At the r²SCAN level, NbPt₃ [P2₁/m, No. 11] shows a unit-cell edge length a of 4.897 Å, a lattice parameter b of 5.568 Å, a unit-cell parameter c of 9.343 Å and a unit cell parameter beta of 100.69 deg. Experimentally, it has b = 5.537 Å (on the paper's own axes).
According to GGA-PBEsol, KBO₂ [R3̄c, No. 167] has a unit-cell edge length a of 12.719 Å and a unit-cell parameter c of 7.263 Å. In the lab, it shows a = 12.77, c = 7.35 Å.
At the RPBE level, cubic Mg₂Sn shows a unit-cell edge length a of 6.885 Å. Experiment gives it a = 6.76 Å (cF12).
At the r2SCAN+D3 level, ErCl₃ [C2/m, No. 12] shows a unit-cell edge length a of 6.764 Å, a lattice parameter b of 11.675 Å, a unit-cell parameter c of 6.366 Å and a unit cell parameter beta of 110.55 deg.
According to r²SCAN, half-Heusler ErPdSb has a unit-cell edge length a of 6.518 Å. In the lab, it shows a = 6.472 Å (single crystal, single-crystal X-ray diffraction).
According to r2SCAN+D3, Cr2GaC [P63/mmc] has a unit-cell edge length a of 2.949 Å and a unit-cell parameter c of 12.409 Å. When Cr2GaC (P63/mmc) is measured, a = 2.88, c = 12.61 Å.
According to vdW-DF3-opt2, HgCr2S4 [Fd-3m] has a unit-cell edge length a of 10.250 Å. When it is measured, a = 10.206 Å (spinel).
According to r2SCAN+rVV10, delafossite AgInO2 [R-3m] has a unit-cell edge length a of 3.267 Å and a unit-cell parameter c of 18.920 Å. Measurements on AgInO2 (R-3m) find a = 3.277, c = 18.887 Å (3-layer polytype, powder XRD).
According to r2SCAN0, CsCl-type TiOs has a unit-cell edge length a of 3.068 Å. Experimentally, TiOs (Pm-3m) has a = 3.07 Å (CsCl type).
At the PBE+D3 level, gamma-CuBr [F-43m] shows a unit-cell edge length a of 5.626 Å. Measurements on it find a = 5.69 Å (γ, 298 K).
At the r²SCAN level, monoclinic LaPO₄ shows a unit-cell edge length a of 6.511 Å, a lattice parameter b of 7.098 Å, a unit-cell parameter c of 8.299 Å and a unit cell parameter beta of 126.42 deg. As measured, it has a = 6.839, b = 7.075, c = 6.508 Å (monazite, P21/n setting, powder XRD, on the paper's own axes).
According to SCAN, Ba3P3O10Cl [Pca21] has a unit-cell edge length a of 14.240 Å, a lattice parameter b of 5.590 Å and a unit-cell parameter c of 14.171 Å. In the lab, Ba3P3O10Cl (Pca21) shows a = 14.277, b = 5.597, c = 14.159 Å (293 K, diffraction, on the paper's own axes).
According to revTPSS, CuHg(SeO₃)₂ [P2₁/c, No. 14] has a unit-cell edge length a of 7.592 Å, a lattice parameter b of 10.695 Å, a unit-cell parameter c of 7.439 Å and a unit cell parameter beta of 94.58 deg.
According to vdW-DF-cx, Li2Pt3B [P4332] has a unit-cell edge length a of 6.784 Å. Experimentally, Li2Pt3B (P4332) has a = 6.755 Å (filled β-Mn type).
At the rev-vdW-DF2 level, Hg₃Se₂Br₂ [C2/m, No. 12] shows a unit-cell edge length a of 17.608 Å, a lattice parameter b of 9.359 Å, a unit-cell parameter c of 10.002 Å and a unit cell parameter beta of 90.62 deg. Experimentally, it has a = 17.529, b = 9.408, c = 9.775 Å (on the paper's own axes).
According to r²SCAN, Cs₃Nb₂AsSe₁₁ [Cc, No. 9] has a unit-cell edge length a of 15.453 Å, a lattice parameter b of 14.160 Å, a unit-cell parameter c of 10.365 Å and a unit cell parameter beta of 97.50 deg.